tetragonal GeSi3 (space group P-4m2), (100) biaxial strain, ε_∥ = +3.6%, ε_⊥ = 0 | GGA-PBEsol (remark: without LO-TO splitting) | highest Γ-point phonon frequency 458 cm-1 [measured: Si0.75Ge0.25 (diamond-type random alloy, Fd-3m): highest zone-centre phonon 502 cm⁻¹ (film, 300 K, Raman scattering)]
InGaAsSb (space group Pmm2), +0.75% biaxial strain in the (001) plane | PET-OMAD-S (machine-learned potential) | energy difference ΔE with respect to the unstrained lattice 0.665 meV per atom | direction-averaged in-plane stress σ_ip (positive for tension) 0.502 GPa
cubic indium monotelluride (space group Fm-3m) | GGA-PBEsol | mean atomic volume 29.2 Å^3/atom [measured: volume 29.22 Å³/atom (diffraction)]
CuPt-ordered InGaP2, at 1 GPa | GGA-PBEsol | lowest zone-center optical phonon frequency (negative if imaginary) 60.80 cm-1
NiAl3 (space group R-3m) | r²SCAN | N(E) within ~0.2 eV of E_F 0.279 states/eV per atom | mean Fermi velocity ⟨v_F⟩ 7.341 10⁵ m/s
orthorhombic lead scandium antimonate (space group Amm2) | RPBE | m_e* 0.51 m0
CdHfO3 (space group R3c) | GGA-PBEsol (remark: without LO-TO splitting) | highest Γ-point phonon frequency 771 cm-1
Mo3VS7Se (space group P3m1) | LDA (remark: doubtful) | mean atomic volume 16.9 Å^3/atom
V3Mn3Sn2 (space group Pm) | AM05 (remark: doubtful) | magnetic moment per atom 0.47 μB/atom
tetragonal Sr2RuNbO6 (space group I4/m) | TPSS | N(E) within ~0.2 eV of E_F 0.319 states/eV per atom | DOS spin polarization near E_F -93.71 % | highest spin magnetic moment among all atomic sites 0.771 μ_B
CaCdC2O6 (space group R-3) | GGA-PBEsol | lattice parameter along the a axis 4.987 Å | c-axis lattice parameter 16.49 Å | density ρ 3.823 g/cm³ | average nearest-neighbor distance 1.500 Å | shortest center-to-vertex distance in the Ca coordination polyhedron 2.342 Å | d_max from Ca to its first coordination shell 2.342 Å
tetragonal Mg2ZnO3 (space group I4/mmm), under biaxial strain of -0.8% in the (001) plane | SevenNet-0 (machine-learned potential) | mean atomic volume 9.7 Å^3/atom